Ca2Ag3Pb in P-6m2 was studied in r²SCAN, where its formation energy equals -0.4 eV per atom. Measurements on LiOH(H2O) (monoclinic, C2/m) find a formation enthalpy of -791 kJ/mol. Within optB86b-vdW, LiOH·H2O in C2/m is found to have a formation energy of -1.3 eV per atom. Within r²SCAN, Ca2Ni3Ge2Si2 in Cmcm (spin-unpolarized) is found to have a formation energy of -0.6 eV per atom. Experiment gives CaH2 (Pnma) a formation enthalpy of -44.5 kcal/mol (298 K). the calcium hydride CaH2 in Cmce was studied in GGA-PBE, where its formation energy equals -0.5 eV per atom. Within r²SCAN, the strontium manganese phosphide SrMnP2 in Cmme is found to have a formation energy of -0.9 eV per atom. P2O2F4 in P2_1 was studied in r2SCAN+D4, where its formation energy equals -2.4 eV per atom. the yttrium cobalt ruthenium silicide Y3CoRuSi3 in Cmc2_1 was studied in r²SCAN, where its formation energy equals -0.8 eV per atom. the cobalt fluoride Co3F14 in P-3 was studied in r²SCAN, where its formation energy equals -1.6 eV per atom. the Sr-Ca-Y-Fe compound Sr7CaYFe in R-3m was studied in r²SCAN, where its formation energy equals 0.0 eV per atom. Within GGA-PBE, CaSn2F6 in Ibam is found to have a formation energy of -2.8 eV per atom. Within r2SCAN+rVV10, Co2Fe3Cl14 in P1 is found to have a formation energy of -1.1 eV per atom. TlV2O5 in P4/n was studied in r²SCAN, where its formation energy equals -2.3 eV per atom. Nb3TeBr4Cl3 in P3m1 was studied in r2SCAN+rVV10, where its formation energy equals -1.3 eV per atom. TiWB2 in I41md was studied in r²SCAN, where its formation energy equals -0.8 eV per atom. GdTiGe in P4/nmm was studied in r²SCAN, where its formation energy equals -0.8 eV per atom. Experimentally, NaFeO2 (Pna21) has a formation enthalpy of -698.3 kJ/mol (orthorhombic, 298 K). the sodium iron oxide NaFeO2 in Pna2_1 was studied in r2SCANh, where its formation energy equals -1.9 eV per atom. the cesium yttrium iodide CsYI3 in P6_3/mmc was studied in r2SCAN+rVV10, where its formation energy equals -1.5 eV per atom. Experimentally, LiMn2O4 (Fd-3m) has a formation enthalpy of -1381 kJ/mol (298 K). the lithium manganese oxide LiMn2O4 in Imma was studied in r²SCAN, where its formation energy equals -2.2 eV per atom. the magnesium iron germanide MgFe2Ge2 in I4/mmm was studied in GGA-PBE, where its formation energy equals 0.0 eV per atom. the Na-Ba-Nd-Zn compound NaBa11Nd6Zn36 in Imm2 was studied in GGA-PBEsol, where its formation energy equals -0.2 eV per atom. Cs2AgBiBr6 in Cmcm was studied in HSEsol, where its formation energy equals -1.2 eV per atom. the calcium lanthanum cobalt oxide CaLaCoO4 in C2/m was studied in r²SCAN, where its formation energy equals -2.7 eV per atom. the sodium aluminum chromium fluoride NaAlCrF6 in Pc was studied in GGA-PBEsol, where its formation energy equals -2.9 eV per atom. the Ba-Pt-Sn compound BaPtSn3 in I4mm was studied in GGA-PBE, where its formation energy equals -0.7 eV per atom.